orthorhombic Ta₂TiMoSi₄ (space group #25), ε_[010] = +0.5%, uniaxial / SevenNet-l3i5 (machine-learned potential) / strain-induced change in total energy: 0.154 meV per atom / σ_uniaxial (tensile > 0): 0.656 GPa
rhombohedral V₂WMn₂ (space group #166) / DFT-PBEsol / DOS within ~0.2 eV of E_F: 0.959 states/eV per atom / G_Hill: 115.8 GPa / Young's modulus (Voigt–Reuss–Hill average): 303.2 GPa / elastic constant C11: 410.9 GPa / elastic constant C12: 175.9 GPa / elastic constant C13: 200.0 GPa
orthorhombic AuCdGa₂ (space group #63) / r2SCAN+SOC / DOS within ~0.2 eV of E_F: 0.301 states/eV per atom
orthorhombic HfRuGe (space group #62), +1% biaxial strain parallel to (100) / optB88-vdW / DOS within ~0.4 eV of E_F: 0.428 states/eV per atom
rutile VO2 (space group P42/mnm), spins parallel / DFT-PBEsol / volume per atom: 9.6 Å³/atom [experiment: VO2 (P42/mnm): volume = 9.77 Å³/atom (diffraction)]
tetragonal FeCu₂Al₄ (space group #139) / MACE-MPA-0 (machine-learned potential) / G_Hill: 65.48 GPa / Young's modulus (Voigt–Reuss–Hill average): 167.2 GPa / energy relative to the R3m phase: -15.96 meV per atom / Poisson's ratio (Hill): 0.277 / polycrystalline longitudinal sound velocity: 6.538 km/s / aggregate shear-wave velocity V_S: 3.633 km/s
MoC (space group P63/mmc) / DFT (r2SCAN) / volume per atom: 10.5 Å³/atom
tetragonal CoNi₆Sb (space group #123), (110) in-plane biaxial strain of +1%, no out-of-plane cell relaxation / DFT (r2SCAN) / magnetization M: 0.60 Bohr magnetons per atom
trigonal Eu₂H₃Cl (space group #164), +2.4% biaxial strain parallel to (0001) / hybrid DFT (HSE06) / volume per atom: 16.6 Å³/atom
InGa3P3Sb (space group P3m1) / PET-OMAD-S (machine-learned potential) / lowest zone-center optical phonon frequency (negative if imaginary): 36.54 1/cm
hexagonal Zr₃Ti₃Sn₂Si (space group #189) / HISS+SOC / volume per atom: 19.5 Å³/atom
Pb3STeSe (space group C2/m) / hybrid DFT (HSE06) / unit cell dimension a: 22.83 Å / length of lattice vector b: 4.397 Å / c-axis lattice parameter: 7.626 Å / ρ: 7.917 g/cm³ / nearest-neighbor distance averaged over all atoms: 3.065 Å / β (conventional cell): 109.5 deg
rhombohedral MnTiCl₆ (space group #148), +1.12% [11-20]/[0001] shear strain / HLE17 / largest atomic spin magnetic moment: 4.614 μB
orthorhombic B₂Al₃As₄Sb (space group #44) / DFT (r2SCAN) / volume per atom: 20.2 Å³/atom
orthorhombic Ga₅PAs₃Sb (space group #44) / hybrid DFT (HSE06) / calculated direct band gap: 1.077 eV / orientationally averaged effective hole mass (harmonic average): 0.145 m₀
SrRu2O6 (space group P-31m), +0.75% biaxial strain in the (11-20) plane / N12 / volume per atom: 13.6 Å³/atom